Computed values

According to HSE06 hybrid DFT, BaLaMgTaO₆ [No. 4] has a calculated band gap of 5.7 eV.
At the r2SCAN meta-GGA level, Ni₂AlSi₃ [No. 122] shows a calculated band gap of 0.0 eV.
According to r2SCAN meta-GGA, BaTeO₃ [No. 161] has a calculated band gap of 3.7 eV. Measurements on BaTeO3 (P21/m) find an optical gap of 3.8 eV (from a Tauc plot for direct transitions, at an unstated temperature, by diffuse reflectance, on a powder).
At the GW (G0W0@r²SCAN) level, KTlSe [No. 160] (start: r²SCAN) shows a calculated band gap of 2.4 eV.
At the HSE06 hybrid DFT level, LaBi₂Te₄I [No. 186] shows a calculated band gap of 1.4 eV.
According to HSE06 hybrid DFT, NbSbO4 [Pna21] has a calculated band gap of 3.7 eV. In the lab, it shows a band gap of 3.12 eV (powder).
According to HSE06 hybrid DFT, CsSmW₂O₈ [No. 15] (remark: 4f levels left out) has a calculated band gap of 5.1 eV.
According to HSE06 hybrid DFT, Ca3Bi2Te6 [P2/m] has a calculated band gap of 1.6 eV.
According to HSE06 hybrid DFT, vaterite-type ErBO₃ [No. 15] (remark: 4f levels left out) has a calculated band gap of 7.5 eV.
According to HSEsol, RuSi [No. 216] has a calculated band gap of 0.6 eV. When RuSi (P213) is measured, the band gap is 0.26 eV (electrical transport).
According to HSE06 hybrid DFT, CaCuTeF [No. 129] has a calculated band gap of 2.7 eV.
At the PBE0 level, HfTiO4 [I41md] shows a calculated band gap of 4.8 eV. In experiments on HfTiO4 (orthorhombic, Pbcn), the optical gap is 3.42 eV (film, annealed, indirect allowed transition, XPS Hf:Ti 0.38:0.62, optical absorption).